Calculated properties

At the DFT-r2SCAN level, the lanthanum nickel silicide LaNi4Si (#65) shows a volume of 14.1 Å³ per atom.
At the DFT-r2SCAN level, Rb2KCmF6 (#14) shows a volume of 20.7 Å³ per atom.
At the r2SCAN+U level, the strontium gadolinium cobalt oxide Sr3GdCoO6 (#167) shows a volume of 13.9 Å³ per atom.
At the r2SCAN+U level, Na2ZnMnO4 (P2/m) shows a volume of 10.3 Å³ per atom.
At the DFT-r2SCAN level, intermetallic Li6Au5Zn (#12) shows a volume of 14.8 Å³ per atom.
According to DFT-r2SCAN, the magnesium hafnium niobium nitride Mg2HfNb3N6 (#12) has a volume of 10.6 Å³ per atom.
According to DFT-r2SCAN, Sr2RhAu (Amm2) has a volume of 27.5 Å³ per atom.
According to DFT-r2SCAN, Co2ZnC (R3m) has a volume of 10.1 Å³ per atom.
At the r2SCAN+rVV10 level, Rb3K3SnI8 (R-3m) shows a volume of 47.7 Å³ per atom.
According to r2SCAN+rVV10, Rb3Np2PuS6 (C2/m) has a volume of 28.5 Å³ per atom.
At the r2SCAN+U level, the lithium yttrium chromium oxide LiY2CrO6 (#14) shows a volume of 10.7 Å³ per atom.
At the DFT-r2SCAN level, the lanthanum rhodium oxide LaRhO3 (#63) shows a volume of 12.3 Å³ per atom. Experimentally, LaRhO3 (Pnma) has a volume of 12.43 Å³/atom (294 K, diffraction).
According to r2SCAN+U, the copper manganese osmium oxide CuMnOsO6 (#163) has a volume of 10.2 Å³ per atom.
At the DFT-r2SCAN level, ErCu4Ag (F-43m) shows a volume of 14.5 Å³ per atom.
At the DFT-r2SCAN level, Al3Cu2Hf2PdZr (#38) shows a volume of 16.6 Å³ per atom.
At the r2SCAN+U level, Na2Cu2Si4O11·2H2O (#2) shows a volume of 10.8 Å³ per atom. Experimentally, it has a volume of 10.85 Å³/atom (293 K, diffraction).
At the DFT-r2SCAN level, NaEu(SO4)2 (P21/m) shows a volume of 13.1 Å³ per atom.
At the DFT-r2SCAN level, Zr10Ge7 (P-31m) shows a volume of 19.6 Å³ per atom.
According to DFT-r2SCAN, SrYIn2 (P4/mmm) has a volume of 29.7 Å³ per atom.
According to r2SCAN+U, the lanthanum copper oxide La2Cu2O5 (#15) has a volume of 13.0 Å³ per atom. Experimentally, La2Cu2O5 (Pbam) has a volume of 12.44 Å³/atom (10 K, diffraction).
According to r2SCAN+U+rVV10, the calcium lead manganese bromide CaPbMnBr6 (#163) has a volume of 31.5 Å³ per atom.
At the DFT-r2SCAN level, Ce4Rh12Si (Im-3m) shows a volume of 16.5 Å³ per atom.
According to r2SCAN+U, the barium cobalt vanadium oxide BaCo2V2O8 (#148) has a volume of 12.9 Å³ per atom. When BaCo2V2O8 (I41/acd) is measured, the volume is 12.53 Å³/atom (diffraction).
At the DFT-r2SCAN level, intermetallic ScNiZnIn (#216) shows a volume of 16.2 Å³ per atom.